First-principles data

r2SCAN+rVV10 predicts that CsLa5Te8 (C2/m) has a ΔHf of -1.76 eV per atom. DFT-r2SCAN gives BaCa3TiN4 (I4_1/a) a magnetization M of 0.00 μ_B/atom. rev-vdW-DF2 predicts that TaI2ClF6 (C2/c) has a volume of 22.6 Å³/atom. DFT-r2SCAN predicts that LaRuSi (P4/nmm) has a calculated electronic band gap of 0.00 eV. DFT-r2SCAN gives Ba2Sr2Ti3GeO12 (R-3m) a magnetization M of 0.00 μ_B/atom. r2SCAN+rVV10 predicts that Be10P2Se7 (P3m1) has a volume of 16.0 Å³/atom. DFT-r2SCAN predicts that KAsSe2 (C2/c) has a magnetization M of 0.00 μ_B/atom. DFT-r2SCAN gives TaReO6 (R3) a volumetric mass density of 7.12 g/cm³, a formation energy ΔEcp relative to the most competing phases of 17 meV/atom and a cohesive energy of the solid of 6.33 eV per atom. r2SCAN+D4 predicts that AlGeTe3 (P-3m1) has a volumetric mass density of 5.23 g/cm³, a formation energy ΔEcp relative to the most competing phases of 116 meV/atom and a Fermi-level density of states of 0.36 per eV per atom. DFT-r2SCAN gives CaZnGeH (P4/nmm) a magnetization M of 0.00 μ_B/atom. DFT-r2SCAN gives wurtzite BeO (P63mc) a volume of 6.8 Å³/atom. When BeO (P63mc) is measured, the volume is 6.90 Å³/atom (diffraction). r2SCAN+rVV10 gives Hf2In5C (R-3m) a volumetric mass density of 9.15 g/cm³, a formation energy ΔEcp relative to the most competing phases of 41 meV/atom, a cohesive energy of the solid of 4.67 eV per atom and a Fermi-level density of states of 0.33 per eV per atom. DD-r2SCANH with spin-orbit coupling predicts that BaSrTi2O6 (Amm2) has a DD-r²SCANH Eg(min. direct) − Eg(fundamental) of 0.27 eV. GW (G0W0 from r2SCAN) gives Ca2NCl (R-3m) a calculated electronic band gap of 4.19 eV. DFT-r2SCAN gives ReAuP4 (C2/m) (without spin polarization) a G-modulus of 82.8 GPa and a modulus of elasticity in tension of 208 GPa. r2SCAN, from the optical spectrum gives MgNiSn (F-43m) a free-carrier plasma frequency ωp of 7.04 eV.